DFT results

We ran GGA-PBE on NbNO [I4_1md] (uniaxial [110] strain of +2%, laterally clamped) and found that its strain-induced change in total energy is 4.982 meV/atom and its uniaxial normal stress (compression negative) is 6.153 GPa.
We ran SevenNet-l3i5 (machine-learned potential) on Ge2CO6 [C222] (remark: without LO-TO splitting) and found that its highest optical phonon frequency at Γ is 1094 cm-1.
When ordered Ta0.5Nb0.5N [Imm2] is calculated with GGA-PBEsol, the a is 2.930 angstrom, the lattice parameter b is 5.730 angstrom, the lattice constant c is 5.074 angstrom, the calculated density is 11.77 g/cc, the average nearest-neighbor distance is 2.215 angstrom and the shortest N nearest-neighbour distance is 2.215 angstrom.
We ran GGA-PBEsol on ordered Hf0.75Zr0.25O2 [Amm2] ((010)-plane biaxial strain: -0.75%) and found that its longest center-to-vertex distance in the Hf coordination polyhedron is 2.067 angstrom and its strain perpendicular to the (010) plane is 0.600 %.
We ran optB88-vdW on vacancy-ordered double perovskite PtCs2Cl6 and found that its volume is 29.3 Å³ per atom. When PtCs2Cl6 (Fm-3m) is measured, the volume is 29.41 Å³/atom (diffraction).
We ran GGA-PBE on δ-WN [P-6m2] ((0001)-plane biaxial strain: +3%) and found that its volume is 10.8 Å³ per atom. In experiments on unstrained WN (P-6m2), the volume is 10.23 Å³/atom (diffraction).
We ran GGA-PBEsol on CeZrNi4 [F-43m] (-3% biaxial strain in the (001) plane) and found that its calculated energy gap is 0.00 eV.
We ran PET-OMat-S (machine-learned potential) on Co2Cu2Pt [R3m] and found that its G_H is 76.50 GPa, its Young's modulus (Voigt–Reuss–Hill average) is 200.6 GPa, its elastic stiffness constant C11 is 324.0 GPa, its elastic stiffness constant C12 is 131.1 GPa, its elastic stiffness constant C13 is 100.2 GPa and its elastic stiffness constant C33 is 288.9 GPa.
We ran GGA-PBEsol on GaVMg14 [Amm2] and found that its volume is 21.2 Å³ per atom.
When CrScMg4O7 [P6_3/mmc] is calculated with PBE+U, the net magnetic moment μ is 0.23 Bohr magnetons per atom.
When SnNbS4 [P3m1] is calculated with r2SCAN+D3(BJ), the average DOS within approximately ±0.2 eV of the Fermi level is 0.375 states/eV per atom.
We ran r²SCAN on ReW3 [Immm] and found that its calculated energy gap is 0.00 eV. In experiments on ReW3 (A15, Pm-3n), the band gap is 0 eV (a metal, no gap).
We ran r2SCAN+D3(BJ) on SnZrSe4 [P-3m1] and found that its volume is 25.9 Å³ per atom.
We ran GGA-PBEsol on Nb2HfCN2 [P3m1] (+2.25% shear, axes [1-100] and [0001]) and found that its average DOS within approximately ±0.2 eV of the Fermi level is 0.393 states/eV per atom, its strain-induced change in total energy is 4.088 meV/atom and its τ is 5.151 GPa.
When Ga3In2B3N8 [Pm] is calculated with GGA-PBEsol, the calculated energy gap is 0.37 eV.
When orthorhombic MoO3 is calculated with PBE0@PBE, the calculated minimum direct energy gap is 4.949 eV. When MoO3 (orthorhombic alpha-MoO3, Pnma) is measured, the smallest direct gap is 3.2 eV (nanostructure, diffuse reflectance spectroscopy).
When ordered NbAs0.5P0.5 [Imm2] (uniaxial strain ε = +1% along [100]) is calculated with MACE-MPA-0 (machine-learned potential), the frequency of the lowest Γ-point optical mode (negative values denote imaginary frequencies) is 122.1 cm-1.
When Y2PCl3 [P4/mmm] ((100)-plane biaxial strain: -3%) is calculated with GGA-PBEsol, the volume is 24.6 Å³ per atom.
When MnN [Fm-3m] is calculated with GGA-PBE (remark: doubtful: it includes the strain energy of another functional's geometry), the energy difference ΔE with respect to the zincblende phase is 108.4 meV/atom.
We ran GGA-PBE on BiIn2 [P6/mmm] and found that its volume is 29.9 Å³ per atom.
We ran r²SCAN on HgCd2STe2 [Imm2] (uniaxial strain ε = -1.6% along [001]) and found that its volume is 31.8 Å³ per atom.
We ran rev-vdW-DF2 on Mg3GeO4 [Cm] (external pressure of 9 GPa) and found that its a is 4.197 angstrom, its lattice parameter b is 4.148 angstrom, its lattice constant c is 9.390 angstrom, its calculated density is 4.329 g/cc, its average nearest-neighbor distance is 1.993 angstrom and its shortest Mg nearest-neighbour distance is 1.953 angstrom.
When Ga3AsSb2 [P3m1] is calculated with DFT-LDA, the volume is 25.9 Å³ per atom.
When Li4AsH [I4_1/a] (uniaxial [001] strain of -2.25%, laterally clamped) is calculated with r2SCAN+D3(BJ)-ATM, the frequency of the lowest Γ-point optical mode (negative values denote imaginary frequencies) is 83.25 cm-1, the ⟨ε_∞⟩ is 6.200 and the isotropically averaged refractive index n(λ → ∞) is 2.490.